DFT results

| Compound | Symmetry | Case | Method | Calculated lowest direct band-gap energy E<sub>dir</sub> [eV] | expt. |
|---|---|---|---|---|---|
| cubic Y<sub>2</sub>O<sub>3</sub> | Ia-3 | biaxial ε<sub>∥</sub> = -1.2%, (001) plane | PBEsol | 4.148 | unstrained Y2O3 (bixbyite, Ia-3): band gap 5.5 eV |